Within TASK, BaLa2Se3 in P-3m1 (+3.6% shear strain between [11-20] and [0001]) is found to have a computed band gap of 0.0 eV.
GeBi4Te7 in P-3m1 was studied in evGW0@PBEsol, where its computed band gap equals 0.8 eV. When it is measured, the band gap is 0.21 eV (powder, temperature dependence of resistivity in the intrinsic region).
CdMgS2 in Pmn21 was studied in r²SCAN, where its computed band gap equals 2.5 eV.
Hf2N2O in I4/mmm was studied in MS2, where its computed band gap equals 2.1 eV.
Ge4Si in C2/m was studied in HISS, where its computed band gap equals 1.2 eV. Experiment gives Ge0.8Si0.2 (alloy, Fd-3m) a band gap of 0.86 eV (single crystal).
Within HSE, KScO2 in P63/mmc is found to have a computed band gap of 5.5 eV.
Within GGA-PBEsol, Ca4PBr5 in C2/m is found to have a computed band gap of 1.9 eV.
MgCd5S6 in C222 was studied in HSE, where its computed band gap equals 2.5 eV.
CsRb2Au3Bi2 in R-3m was studied in HSE, where its computed band gap equals 1.5 eV.
Within r²SCAN+D3(BJ), Zn2Ga2O5 in R3m is found to have a computed band gap of 1.8 eV.
Within HSE06+D3(BJ), Sc4Se3SCl4 in Fmm2 is found to have a computed band gap of 2.3 eV.
Within GGA-PBEsol, Cs2KRbSeS in I212121 is found to have a computed band gap of 1.9 eV.
Zr3TiO8 in P-43m (+1.6% biaxial strain in the (001) plane, other dimensions held) was studied in LDA, where its computed band gap equals 3.2 eV.
Within HSE, TaNbAsBi in Pmm2 is found to have a computed band gap of 0.0 eV.
Within LDA, LaPt5Al2 in I4/mmm is found to have a computed band gap of 0.0 eV.
Within GW (G0W0 from r²SCAN), Cd2HgZnS4 in R3m (+1% uniaxial strain along [1-100]) is found to have a computed band gap of 1.5 eV.